Simulation summary

| crystal | symmetry | system | method | remark | result | experimental value |
|---|---|---|---|---|---|---|
| Ag2 Cu2 In2 Ti1 Zr1 | P4̄m2, #115 | - | HSE03+SOC | - | calculated E_g 0.00 eV | - |
| Al2 Ni1 Ru1 Ti2 | P6̄m2, #187 | - | SevenNet-l3i5 (machine-learned potential) | without LO-TO splitting | maximum zone-center phonon frequency (no LO-TO splitting) 334 cm^-1 | - |
| Ba2 Cl1 O3 Sc1 | P4/nmm, #129 | - | MACE-MPA-0 (machine-learned potential) | - | compression modulus 63 GPa | - |
| Hf1 S4 Zr1 | P2/m, #10 | - | r2SCAN+rVV10 | - | volume per atom 22.9 Å^3/atom | - |
| Ag1 Al3 Zr4 | Pmmm, #47 | - | HSE06 | - | density of states N(E) averaged over approximately E_F ± 0.2 eV 0.665 states/eV per atom | - |
| S1 Sc2 Se1 | R3̄m, #166 | - | MS2 | - | volume per atom 18.9 Å^3/atom | - |
| InAl2P2Sb | Imm2 | on the lattice of InAl2P2As | CAM-B3LYP | - | calculated direct band gap 3.450 eV | - |
| P1 S1 Y1 Zn1 | R3̄m, #166 | - | r2SCAN+D3(BJ) | - | min. optical phonon freq. at Γ (imag. as negative) 44.28 cm^-1 | - |
| K2GaF5 | P4/mmm | - | r2SCAN+SOC | - | formation energy -3.04 eV/atom | - |
| KRhF6 | R-3 | - | r²SCAN | doubtful: two programs disagree under PBEsol | crystal density 3.265 g cm⁻³; lattice constant a 5.407 Å; mean bond length between the K site and its 6 nearest neighbours 2.699 Å | a = 7.46 Å (powder XRD) |
| HgCd5Se2Te4 | P3m1 | - | TM | - | volume per atom 32.4 Å^3/atom | - |
| Cd2 Mg2 S1 Te3 | Amm2, #38 | - | r²SCAN | - | static k value 8.8 | - |
| Ba1 La2 Mg3 | P4/mmm, #123 | -4.5% uniaxial strain along [110], other dimensions held | r²SCAN | - | density of states N(E) averaged over approximately E_F ± 0.2 eV 0.883 states/eV per atom; energy relative to the unstrained structure 13.93 meV atom⁻¹; uniaxial tensile stress (negative in compression) -2.943 GPa | - |
| Rh1 Ru1 Sc1 Zr1 | F4̄3m, #216 | - | MACE-MPA-0 (machine-learned potential) | - | min. optical phonon freq. at Γ (imag. as negative) 160.1 cm^-1 | - |
| Ba2 I6 Na1 Tl1 | R3, #146 | - | GGA-PBEsol | doubtful | conduction-band effective mass 1.00 m_0 | - |
| Rh1 Si2 Y2 | P4/mbm, #127 | - | GGA-PBEsol | - | volume per atom 18.6 Å^3/atom | - |
| Mg5STe4 | R3m | - | MACE-MPA-0 (machine-learned potential) | - | compression modulus 41 GPa | - |
| Ba1 I6 K2 Sr1 | C2/m, #12 | - | GGA-PBEsol | - | hole effective mass m_h* harmonically averaged over directions 1.116 m_0; polycrystalline shear modulus in the Voigt-Reuss-Hill approximation 5.05 GPa; Young's modulus E in the Hill approximation 13.45 GPa; maximum zone-centre phonon frequency ω_max of the modelled cell 132.7 cm^-1; enthalpy of mixing ΔH_mix from the Cmcm end members KSrI₃ and KBaI₃ 0.350 meV atom⁻¹; Poisson's ratio (Voigt–Reuss–Hill average) 0.332 | - |
| Pb1 Zr3 | Cmcm, #63 | - | GGA-PBEsol | - | density of states N(E) averaged over approximately E_F ± 0.2 eV 0.783 states/eV per atom; polycrystalline shear modulus in the Voigt-Reuss-Hill approximation 34.75 GPa; Young's modulus E in the Hill approximation 93.94 GPa; Poisson's ratio (Voigt–Reuss–Hill average) 0.352; longitudinal sound velocity v_l (polycrystalline) 4.096 km/s; polycrystalline shear wave velocity 1.960 km/s | - |
| Ge2 Ta2 V1 Zr1 | I4mm, #107 | - | PBEsol+DMFT | - | long-time d-shell moment in the paramagnet (maximum over sites) 0.885 Bohr magnetons; largest unscreened (instantaneous) d-shell local moment 2.112 Bohr magnetons; effective mass enhancement 1.498 | - |
| Pt3 V2 Zn1 | P4/mmm, #123 | - | r²SCAN | - | (ρλ)_c 12.97 10⁻¹⁶ Ω m² | - |
| Ge2 Si1 Sn1 | P3m1, #156 | +3% uniaxial strain along [1-100] | r²SCAN | - | lattice constant a 4.217 Å; unit-cell edge length c 20.15 Å; crystal density 4.780 g cm⁻³; average nearest-neighbor distance 2.480 Å; distance from tin to the closest atom in its first coordination shell 2.590 Å; maximum first-shell Sn–neighbour separation r_max 2.658 Å | - |
| Al3 Cu1 Li1 Ni1 Y3 | P6̄, #174 | - | r²SCAN | - | ρ(300 K) 48.3 μΩ cm | - |
| Cs2LiAlCl6 | Fm-3m | - | DD-RSH-CAM | - | calculated E_g 7.06 eV | - |